## ordered K0.5Rb0.5Te0.5Se0.5 (space group P3m1)
GGA-PBEsol results
remark: without LO-TO splitting
highest-frequency Γ mode without LO–TO splitting: 204 cm^-1

## Fr2KScI6 (space group Fm-3m), same cell size and shape as Fr2KYI6
r²SCAN results
remark: without LO-TO splitting
highest-frequency Γ mode without LO–TO splitting: 196 cm^-1

## SrHgSi (space group P6_3/mmc)
LDA results
remark: without LO-TO splitting
highest-frequency Γ mode without LO–TO splitting: 277 cm^-1

## CdZn3S4 (space group Amm2), +0.8% biaxial strain in the (001) plane
r²SCAN results
remark: without LO-TO splitting
highest-frequency Γ mode without LO–TO splitting: 331 cm^-1

## YAu4Sn (space group P6/mmm)
GGA-PBEsol results
remark: without LO-TO splitting
highest-frequency Γ mode without LO–TO splitting: 193 cm^-1

## ordered Ga0.25Sc0.25In0.5N (space group I4/mmm), at 8 GPa
PET-OMAD-S (machine-learned potential) results
remark: without LO-TO splitting
highest-frequency Γ mode without LO–TO splitting: 616 cm^-1

## AgCN (space group R3m)
r2SCAN+D3(BJ) results
remark: doubtful: it relaxed to a cell whose proportions differ from the given one's by over 8%; without LO-TO splitting
highest-frequency Γ mode without LO–TO splitting: 2220 cm^-1
observed: highest zone-centre phonon = 2164 cm⁻¹ (powder, infrared spectroscopy)

## Ti5Ga (space group Cmmm)
GGA-PBEsol results
remark: without LO-TO splitting
highest-frequency Γ mode without LO–TO splitting: 258 cm^-1

## ZrGe2 (space group Cmcm)
r²SCAN results
remark: without LO-TO splitting
highest-frequency Γ mode without LO–TO splitting: 250 cm^-1

## TeO2 (space group C2), ε_biax = +3% in the (100) plane
r²SCAN results
remark: without LO-TO splitting
highest-frequency Γ mode without LO–TO splitting: 769 cm^-1
observed: unstrained TeO2 (alpha-TeO2 tetragonal, P41212): highest zone-centre phonon = 784 cm⁻¹ (single crystal, polarized Raman)

## paraelectric BaAl2O4, +1.5% uniaxial deformation along [1-100]
rigid-ion Morse (force field) results
remark: without LO-TO splitting
highest-frequency Γ mode without LO–TO splitting: 909 cm^-1

## AuGeBi (space group P3m1)
WC results
remark: without LO-TO splitting
highest-frequency Γ mode without LO–TO splitting: 166 cm^-1

## Cd3Ga3Te2SeI3 (space group P31m)
PET-OMat-S+D3(BJ) (machine-learned potential) results
remark: without LO-TO splitting
highest-frequency Γ mode without LO–TO splitting: 252 cm^-1

## LiGaO2 (space group I-42d)
r²SCAN results
remark: without LO-TO splitting
highest-frequency Γ mode without LO–TO splitting: 708 cm^-1

## AcAgOSe (space group P4/nmm)
CAM-B3LYP results
remark: without LO-TO splitting
highest-frequency Γ mode without LO–TO splitting: 436 cm^-1

## Ca4BiTe2Br (space group I4/mmm), at 0.5 GPa
MACE-MPA-0 (machine-learned potential) results
remark: without LO-TO splitting
highest-frequency Γ mode without LO–TO splitting: 172 cm^-1